Simulation summary

At the HSE06 level, SrHgBiH [P3m1, trigonal] shows a calculated VBM–CBM gap of 0.13 eV.
At the r²SCAN level, SrIn2P2 [R-3m, rhombohedral] shows a calculated VBM–CBM gap of 0.61 eV.
According to HSE06, 2H-MoSe2 [P63/mmc] has a calculated VBM–CBM gap of 1.48 eV. Measurements on it find a band gap of 1.1 eV (2H, indirect, bulk).
According to GW (G0W0@r2SCAN), CdSb2Br2 [P-3m1, trigonal] (start: r²SCAN) has a calculated VBM–CBM gap of 1.62 eV.
At the r²SCAN level, YThPd2Sn2 [P3m1] shows a calculated VBM–CBM gap of 0.00 eV.
At the HSE06 level, Rb2CaO2 [Ibam] shows a calculated VBM–CBM gap of 3.47 eV.
At the HSE06 level, famatinite Cu3SbS4 shows a calculated VBM–CBM gap of 0.42 eV. In the lab, it shows a band gap of 0.74 eV (famatinite, 298 K).
At the HSE06 level, K2HgSe2 [I4/mmm, tetragonal] shows a calculated VBM–CBM gap of 2.49 eV.
At the r2SCAN+rVV10 level, Ba3SnS [Pnma] shows a calculated VBM–CBM gap of 0.92 eV.
At the HSE06 level, Cd4B6O12S [I-43m] shows a calculated VBM–CBM gap of 5.07 eV.
According to DD-r2SCANH with spin-orbit coupling, Cs2TeBr6 [P-3m1] has a calculated VBM–CBM gap of 3.22 eV. When Cs2TeBr6 (Fm-3m) is measured, the optical gap is 2.2 eV (optical).
According to HSE06, KNaBe2F6 [C2/c, monoclinic] has a calculated VBM–CBM gap of 9.79 eV.
According to HSE06, FeGa2Te4 [I-4, tetragonal] has a calculated VBM–CBM gap of 1.52 eV.
At the r2SCAN+D4 level, PNCl2 [I-42d, tetragonal] shows a calculated VBM–CBM gap of 4.00 eV.
According to HSE06, AgAuO3 [Cc, monoclinic] has a calculated VBM–CBM gap of 1.68 eV.
According to HSE06, BaO [P4/nmm] has a calculated VBM–CBM gap of 4.82 eV. In experiments on BaO (Fm-3m), the band gap is 4.2 eV (single crystal).
According to DD-r2SCANH with spin-orbit coupling, γ-PdCl2 [P21/c] has a calculated VBM–CBM gap of 2.26 eV.
According to r²SCAN, K2HI2O6Cl [Pca2_1, orthorhombic] has a calculated VBM–CBM gap of 3.54 eV.
According to HSE06, NaPF6 [R-3m, rhombohedral] has a calculated VBM–CBM gap of 9.59 eV.
At the HSE06 level, Li2WO4-I shows a calculated VBM–CBM gap of 6.77 eV. As measured, it has an optical gap of 4.1 eV (direct-transition Tauc fit, Kubelka-Munk Tauc plot).
According to HSE06, KBr2Cl [P2/m, monoclinic] has a calculated VBM–CBM gap of 2.75 eV.
According to r2SCAN+rVV10, Cs2InTe2Se2 [P-4m2] has a calculated VBM–CBM gap of 0.00 eV.
According to HSE06, NaInSi2As4 [I-4, tetragonal] has a calculated VBM–CBM gap of 0.89 eV.
According to r²SCAN, TlBa2TeO6 [C2/m, monoclinic] has a calculated VBM–CBM gap of 0.00 eV.
According to r2SCAN+rVV10, Ti(SeO3)2 [P3, trigonal] has a calculated VBM–CBM gap of 3.09 eV.
At the HSE06 level, SbOBr [P2_1/m, monoclinic] shows a calculated VBM–CBM gap of 2.36 eV.
At the DD-RSH-CAM with spin-orbit coupling level, Tl2CaS2 [P-3m1] shows a calculated VBM–CBM gap of 2.07 eV.
According to optB86b-vdW, TlIn2Br3 [Cmcm, orthorhombic] has a calculated VBM–CBM gap of 1.39 eV.
According to HSE06 with spin-orbit coupling, BaPbW2O8 [I-4] has a calculated VBM–CBM gap of 4.57 eV.
According to HSE06, NaSnAs [P6_3mc, hexagonal] has a calculated VBM–CBM gap of 0.91 eV. When it is measured, the band gap is 0.65 eV (powder, diffuse reflectance).
According to r²SCAN, Ba5Mg30P7 [P4/mmm, tetragonal] has a calculated VBM–CBM gap of 0.00 eV.
At the HSE06 level, SrZnO2 [Cmcm, orthorhombic] shows a calculated VBM–CBM gap of 2.66 eV. When SrZnO2 (Pnma) is measured, the band gap is 3.95 eV (nanostructure, optical absorption edge).